DFT results

Heusler NbNi₂Al was studied in PET-OMat-S (machine-learned potential), where its cell volume per atom equals 13 Å3/atom.
YHO₂ in Pmn2₁, orthorhombic was studied in GGA-PBE, where its cell volume per atom equals 12 Å3/atom.
As measured, Li5AlO4 (Pmmn) has a volume of 9.36 Å³/atom (diffraction). β-Li₅AlO₄ was studied in rigid-ion Morse (force field), where its cell volume per atom equals 9 Å3/atom.
Experimentally, PbO (P4/nmm) has a volume of 19.67 Å³/atom (182 K, diffraction). alpha-PbO in P4/nmm, tetragonal was studied in rev-vdW-DF2, where its cell volume per atom equals 20 Å3/atom.
the palladium platinum germanide PdPt₅Ge₃ in Amm2, orthorhombic was studied in GGA-PBEsol, where its cell volume per atom equals 15 Å3/atom.
the actinium hydride AcH₂ in Fm3̄m, cubic was studied in MACE-MPA-0 (machine-learned potential), where its cell volume per atom equals 17 Å3/atom.
In the lab, GaNbO4 (C2) shows a volume of 12.59 Å³/atom (diffraction). GaNbO4 in I-4m2 was studied in SevenNet-0 (machine-learned potential), where its cell volume per atom equals 13 Å3/atom.
Within revPBE+D3(BJ), D019 Mg₃Al is found to have a cell volume per atom of 19 Å3/atom.